hexagonal BN (space group #187), atomically thin sheet, 3-layer-thick film / HSE03 / theoretical band gap 5.48 eV; vs lab value: BN (P-6m2): optical gap = 6.1 eV (film, 1 layer, 10 K, deep-UV reflectance and photoluminescence)
hexagonal WSi2 (space group P6222) / r²SCAN (remark: doubtful: the gap is so narrow that the bands may be crossed or inverted) / theoretical band gap 0.13 eV; vs lab value: WSi2 (hexagonal, P6222): band gap = 0.4 eV (film, thermal gap from intrinsic region above 800 K, metastable phase, sheet resistivity vs temperature)